Calculated properties

At the DFT (PBE) level, LaOBr (space group P4/nmm, no. 129) shows a ΔEf of -2.98 eV/atom.
According to DFT (r2SCAN), CrV3AsSe3 (space group P3m1) has a D_calc of 5.95 g/cc and a cohesive energy Ec of 4.35 eV/atom.
At the DFT (r2SCAN) level, Sr2LuVO6 (space group Cmc21) shows an incompressibility of 61 GPa.
According to r2SCAN+rVV10, Cs2S2 (space group P-62m, no. 189) has an atomic volume of 38.7 Å³/atom. Measurements on Cs2S2 (Immm) find a volume of 43.97 Å³/atom (diffraction).
At the r2SCAN+rVV10 level, ordered Sn0.5Ge0.5O (space group Pmma, no. 51) shows an atomic volume of 15.4 Å³/atom.
At the DFT (PBE) level, NiB (space group Pnma, no. 62) shows a D_calc of 7.12 g/cc, a ΔE vs. competing phases of 7 meV per atom, a cohesive energy Ec of 5.74 eV/atom and a density of states at the Fermi level of 0.33 per eV per atom. Experiment gives NiB (CrB type, Cmcm) a density of 7.13 g/cm³.
At the r2SCAN+D4 level, IrTeBr (space group F-43m, no. 216) shows a magnetization M of 0.00 Bohr magnetons per atom.
According to DFT (r2SCAN), SnPb2F6 (space group Imm2, no. 44) has a magnetization M of 0.00 Bohr magnetons per atom.
According to hybrid DFT (HSE06), Pd2OCl2 (space group I4_1/amd, no. 141) has a theoretical energy band gap of 2.49 eV.
At the DFT (PBE) level, InOF (space group Fddd) shows an elastic shear modulus of 56 GPa and a tensile modulus of 148 GPa.
According to r2SCAN+U, CrLiF3 (space group Cc, no. 9) has a D_calc of 3.40 g/cc and a ΔE vs. competing phases of 65 meV per atom.
At the DFT (r2SCAN) level, KP3O8 (space group P-3, no. 147) shows an atomic volume of 12.4 Å³/atom.
At the DFT (r2SCAN) level, CuZr2C (space group P6_3/mmc, no. 194) shows a ΔEf of -0.45 eV/atom.
At the DFT (r2SCAN) level, CuK2O3 (space group Cmcm, no. 63) shows a magnetization M of 0.00 Bohr magnetons per atom.
At the r2SCAN+rVV10 level, ZrS3 (space group P2_1/m, no. 11) shows a ΔEf of -1.44 eV/atom. In experiments on ZrS3 (P21/m), the formation enthalpy is -619.8 kJ/mol (powder, assessed value from Chemical Thermodynamics of Zirconium).
At the r2SCAN+D4 level, 1T-PtS2 shows an atomic volume of 18.9 Å³/atom. When it is measured, the volume is 18.26 Å³/atom (diffraction).